| formula | symmetry | case | observed | method | remark | result |
|---|---|---|---|---|---|---|
| B5As2Sb3 | Imm2 | - | - | evGW0@PBEsol | - | calculated smallest direct gap 1.251 eV |
| Heusler Co2MnGa | Fm-3m | +1.5% uniaxial strain along [111] | Co2MnGa (Fm-3m): highest zone-centre phonon 260 cm⁻¹ (film, room-temperature infrared reflectance and transmittance) | HSE06 hybrid DFT | doubtful; without LO-TO splitting | top optical phonon 253 cm-1 |
| PtCu2Al | I-4m2 | - | - | r2SCAN meta-GGA | - | volume 13.0 Å³/atom |
| ordered In0.75Al0.25Sb0.25P0.75 | Pm | - | - | PET-OMAD-S (machine-learned potential) | - | bulk modulus 60 GPa |
| TiO2 | P2_1/c | on the lattice of HfO2 | unstrained TiO2 (anatase, I41/amd): smallest direct gap 3.5 eV | r2SCAN+rVV10 | doubtful: a control may not isolate what it is meant to, or may not be quite as described | calculated smallest direct gap 3.014 eV |
| 1T-VSe2 | - | -1% uniaxial strain along [0001] | - | HSE06+D3(BJ) | without LO-TO splitting | top optical phonon 353 cm-1 |
| CsNa2As | R3m | - | - | MACE-MPA-0 (machine-learned potential) | - | lowest optical phonon at the zone centre (negative if imaginary) 37.95 cm⁻¹ |
| CdPdNiIn | F-43m | - | - | DFT (PBEsol) | - | elastic constant C44 69.60 GPa; Drude plasma energy (mean over directions) 7.033 eV; resistivity times mean free path, ρλ (mean over directions) 8.118 10⁻¹⁶ Ω m²; Poisson's ratio (Hill average) 0.403 |